Calculated properties

Q: What does HSE06 give for In3P2Sb [Cm] (remark: doubtful: the gap is so narrow that the bands may be inverted)?
A: The directionally averaged hole effective mass (harmonic mean) is 0.094 m_0.

Task: estimate the HSE06 result for AlPd₂ [I4/mmm, No. 139] (remark: without LO-TO splitting).
Answer: ω_max(Γ) 308 cm-1

Task: estimate the HSE06 result for B₂PAs [Pmc2₁, No. 26] (-1.2% isotropic strain within the (001) plane).
Answer: calculated smallest direct gap 1.795 eV, total energy per atom referenced to zero strain 5.168 meV per atom and mean in-plane stress σ_∥ (positive = tensile) -5.640 GPa

Task: estimate the AM05 result for Mg₂Zn₃S₃Te₂ [R3m, No. 160] (+1% uniaxial strain parallel to [11̄00]).
Answer: total energy per atom referenced to zero strain 0.469 meV per atom and uniaxial tensile stress (negative in compression) 0.609 GPa

Q: What does M11 give for CSi₇ [I4̄2m, No. 121]?
A: The calculated smallest direct gap is 5.354 eV.

Task: estimate the BLYP result for Ba₂SH₂ [P3̄m1, No. 164] (at 8 GPa).
Answer: lowest zone-center optical phonon frequency (negative if imaginary) 80.94 cm-1, average high-frequency dielectric constant 4.333, long-wavelength refractive index n_∞ averaged over polarisation directions 2.082 and refractive index difference n_e − n_o 0.008

Task: estimate the SevenNet-0 (machine-learned potential) result for In₄NPAs₂ [R3m, No. 160] (+2% uniaxial strain parallel to [11̄00]).
Answer: total energy per atom referenced to zero strain 1.654 meV per atom and uniaxial tensile stress (negative in compression) 1.054 GPa

Task: estimate the r2SCAN result for B₂Al₄P₅As [P3m1, No. 156] (+1.5% isotropic strain within the (0001) plane).
Answer: atomic volume 18.4 Å³/atom

Task: estimate the r2SCAN result for ScPtPd₂ [P4/mmm, No. 123] (at 15 GPa).
Answer: relative volume variation -6.830 %

Q: What does HSEsol give for β-MoGe2 [I4/mmm]?
A: The density of states N(E) averaged over approximately E_F ± 0.2 eV is 0.069 states/eV per atom.

Task: estimate the PET-OMat-S+D3(BJ) (machine-learned potential) result for CsZnSb [P6̄m2, No. 187].
Answer: elastic modulus C44 10.83 GPa, isotropic Poisson ratio (VRH) 0.213, aggregate compressional wave velocity V_P 3.135 km s⁻¹, transverse sound velocity v_t of the polycrystalline aggregate 1.892 km s⁻¹ and Debye temperature (elastic) 188.9 K

Q: What does r2SCAN give for TaNbWMo [P4mm, No. 99]?
A: The basal-plane resistivity due to electron-phonon scattering at room temperature is 4.980 uOhm cm, the phonon-limited resistivity along the c axis at room temperature is 5.284 uOhm cm, the λ is 0.276 and the electronic mean free path ℓ at room temperature is 15.14 nm.

Task: estimate the SevenNet-0 (machine-learned potential) result for AgCuCdSiSe₄ [I4̄, No. 82] (+1.2% uniaxial strain parallel to [110]).
Answer: lowest zone-center optical phonon frequency (negative if imaginary) 34.53 cm-1

Q: What does PBEsol give for Rb₂Li₂SSe [P4mm, No. 99]?
A: The heat of formation is -1.21 eV/atom.

Q: What does PBEsol give for Al2CO [P-4m2]?
A: The conduction-band effective mass is 0.26 m_0.

Task: estimate the LDA result for Al3GaP2As2 [Pmm2].
Answer: atomic volume 21.2 Å³/atom

Q: What does HSE06 give for Pd₃In [Pm3̄m, No. 221] (-1.5% isotropic strain within the (111) plane)?
A: The lowest zone-center optical phonon frequency (negative if imaginary) is 118.0 cm-1.

Experimentally, MgF2 (rutile, P42/mnm) has a highest zone-centre phonon of 511.2 cm⁻¹ (single crystal, 300 K, Raman spectroscopy).
Q: What does r2SCAN give for MgF2 [Pa-3] (remark: without LO-TO splitting)?
A: The ω_max(Γ) is 475 cm-1.

Q: What does PET-OMat-S (machine-learned potential) give for SrCa2LaRh [P4/mmm]?
A: The atomic volume is 37.1 Å³/atom.

Task: estimate the rigid-ion Morse (force field) result for ordered Mg₀.₅Zn₀.₅O [P4̄m2, No. 115] (+1% uniaxial strain parallel to [001]).
Answer: atomic volume 11.9 Å³/atom

Q: What does SevenNet-l3i5 (machine-learned potential) give for Co₄Rh [I4/m, No. 87] (+1% isotropic strain within the (001) plane)?
A: The atomic volume is 11.5 Å³/atom.

Task: estimate the r2SCAN result for K₄Na₂AsSb [P6̄m2, No. 187].
Answer: conduction-band effective mass 0.15 m_0

Task: estimate the rev-vdW-DF2 result for ScTiSnN [P3̄m1, No. 164].
Answer: atomic volume 15.6 Å³/atom

Task: estimate the PET-OMat-S+D3(BJ) (machine-learned potential) result for lithium zinc arsenide [F4̄3m, No. 216] (using the LiZnP cell parameters).
Answer: K_0 106 GPa

Measurements on AuSn2 (Pbca) find a density of 10.168 g/cm³ (296.9 K, specific gravity of alloy at this composition).
Task: estimate the PBEsol result for AuSn2 [C2/m].
Answer: ρ 10.36 g cm⁻³, nearest-neighbor distance averaged over all atoms 2.852 Å, cell length a 5.508 Å, unit-cell parameter b 10.73 Å, unit cell dimension c 5.217 Å and conventional unit cell angle β 115.5 degrees

Task: estimate the HSE06 result for Rb3RhH6 [Fm-3m] (-2.4% uniaxial strain along [110]).
Answer: calculated smallest direct gap 4.610 eV

Task: estimate the HSE06 result for Hf₂Ta₂Al₃ [P6/mmm, No. 191].
Answer: atomic volume 17.7 Å³/atom

Q: What does r²SCAN+D3(BJ)-ATM give for rubidium hexachlorozirconate [R3̄, No. 148] (+3.6% isotropic strain within the (112̄0) plane)?
A: The total energy per atom referenced to zero strain is 6.313 meV per atom and the mean in-plane stress σ_∥ (positive = tensile) is 0.835 GPa.

Q: What does r2SCAN give for TiRh₂Al [P4/mmm, No. 123]?
A: The ρλ perpendicular to the c-axis is 9.147 10⁻¹⁶ Ω m².

Q: What does r2SCAN give for RhCuAl4 [P3m1]?
A: The atomic volume is 14.7 Å³/atom.

Task: estimate the PBEsol result for BaSr3Sn2Te6 [Cm].
Answer: heat of formation -1.23 eV/atom

Q: What does r²SCAN+rVV10 give for Ti₂PdNiZn₂In₂ [P4̄m2, No. 115]?
A: The atomic volume is 15.5 Å³/atom.